GaIn7Al4N12 (space group P3m1) by HSE06@PBE => computed largest gap near EF 1.524 eV, computed occupied-unoccupied gap 1.524 eV
ordered Sn0.2Ge0.8Se0.2Te0.8 (space group Cm), neutral interstitial Sn, 30-atom supercell by DFT-HSE06 => computed largest gap near EF 0.302 eV, computed occupied-unoccupied gap 0.302 eV
Li2ZnCdP2 (space group P-4m2), Pb substituting for Li (4-fold site), 6.25% Pb by DFT-PBE => computed largest gap near EF 0.781 eV, computed occupied-unoccupied gap 0.000 eV
rutile germanium dioxide (space group P42/mnm), neutral interstitial O, 24-atom supercell by DFT-PBEsol => computed largest gap near EF 1.650 eV, computed occupied-unoccupied gap 1.650 eV; vs experiment: undoped GeO2 (rutile, P42/mnm): optical gap 5.35 eV (direct-allowed transition)
chalcopyrite silver indium sulfide (space group I-42d) by DFT-PBE => computed largest gap near EF 0.316 eV, computed occupied-unoccupied gap 0.316 eV; vs experiment: band gap 1.9 eV (chalcopyrite, direct, at unspecified low temperature, electroreflectance)
VMnLiO4 (space group Cmcm), substitutional N impurity at the O site (4-fold site), doped with 12.5% nitrogen by DFT (LDA) (remark: not the ground state; doubtful) => computed largest gap near EF 0.248 eV
YAlO3 (space group R32), Hf substituting for Y, 1 in 8 by PBE0@PBE => computed largest gap near EF 4.804 eV, computed occupied-unoccupied gap 1.937 eV, total magnetic moment per cell 1 Bohr magnetons, largest on-site spin moment 0.366 Bohr magnetons
ZnMg5O6 (space group C2/m), neutral O-site vacancy (next to 6 Mg), 24-atom supercell by HSE06@PBE => computed largest gap near EF 2.271 eV, computed occupied-unoccupied gap 2.271 eV
ordered PbW0.5Mo0.5O4 (space group C2), substitutional In impurity at the Pb site (site 1 of 2), on 1 of 4 sublattice sites by HSE06@PBE => computed largest gap near EF 1.771 eV, computed occupied-unoccupied gap 0.935 eV, total magnetic moment per cell 1 Bohr magnetons, largest on-site spin moment 0.279 Bohr magnetons
wurtzite BP (space group P63mc) by SCAN => computed largest gap near EF 1.252 eV, computed occupied-unoccupied gap 1.252 eV; vs experiment: BP (F-43m): band gap 2.1 eV
ordered Mg0.25Zn0.75O (space group R3m) by r2SCAN0 => computed largest gap near EF 3.741 eV, computed occupied-unoccupied gap 3.741 eV; vs experiment: Mg0.25Zn0.75O (alloy, wurtzite, P63mc): band gap 3.8 eV (film, 300 K, optical absorption)
ordered In0.2Ga0.2Al0.6As (space group R3m), substitutional Zn impurity at the In site, on 1 of 4 sublattice sites by DFT-r2SCAN (remark: doubtful: the moment doesn't fit the electron count, so bands are partly filled on this k-mesh) => computed largest gap near EF 0.957 eV, computed occupied-unoccupied gap 0.000 eV
Ta2YLaO8 (space group P2), substitutional Cl impurity at the O site (site 2 of 4), on 1 of 16 sublattice sites by DFT-PBE => computed largest gap near EF 3.709 eV, computed occupied-unoccupied gap 0.000 eV
ordered Hf0.5Zr0.5SiO4 (space group I-4m2) by LAK => computed largest gap near EF 5.315 eV, computed occupied-unoccupied gap 5.315 eV
ZnBeSe2 (space group I-42d), substitutional Au impurity at the Zn site, on 1 of 8 sublattice sites by r2SCAN+rVV10 => computed largest gap near EF 2.347 eV, computed occupied-unoccupied gap 0.000 eV
ordered Mg0.5Zn0.5O (space group P4/mmm), neutral O-site vacancy (next to 4 Mg and 2 Zn), 32-atom supercell by DFT-HSE06 => computed largest gap near EF 2.643 eV, computed occupied-unoccupied gap 2.643 eV; vs experiment: Mg0.5Zn0.5O (alloy): band gap 4.5 eV (film, metastable solid solution)
Si (silicon) by DFT-PBEsol => computed largest gap near EF 0.481 eV, computed occupied-unoccupied gap 0.481 eV; vs experiment: band gap 1.12 eV (cubic, 298 K)
ordered WSe0.25Te1.75 (space group P3m1), neutral antisite Se on the Te sublattice (site 6 of 7), 36-atom supercell by HSE06@PBE => computed largest gap near EF 0.950 eV, computed occupied-unoccupied gap 0.950 eV
ordered PbZr0.5Ti0.5O3 (space group P4mm), neutral interstitial Ti, 30-atom supercell by DFT (LDA) => computed largest gap near EF 1.427 eV, computed occupied-unoccupied gap 0.000 eV
ordered ScGa0.5Al0.5O3 (space group R3), substitutional Zn impurity at the Ga site, on 1 of 4 sublattice sites by r2SCAN+D3(BJ)-ATM => computed largest gap near EF 4.530 eV, computed occupied-unoccupied gap 0.000 eV
ordered PbHf0.5Zr0.5O3 (space group R3m), neutral Pb-site vacancy (site 2 of 2), 30-atom supercell by DFT-PBE (remark: doubtful: the moment doesn't fit the electron count, so bands are partly filled on this k-mesh) => computed largest gap near EF 3.157 eV, computed occupied-unoccupied gap 0.000 eV
α-beryllium chloride (space group Ibam), neutral interstitial Be, 30-atom supercell by PBEsol+D3(BJ) => computed largest gap near EF 3.919 eV, computed occupied-unoccupied gap 3.919 eV
GaScCu2O4 (space group P-3m1), neutral interstitial Ga, 32-atom supercell by PW91 => computed largest gap near EF 0.237 eV, computed occupied-unoccupied gap 0.000 eV
2H-ScCuO2 (space group P63/mmc) by DFT-PBE => computed largest gap near EF 2.392 eV, computed occupied-unoccupied gap 2.392 eV; vs experiment: ScCuO2 (phase not stated): band gap 3.5 eV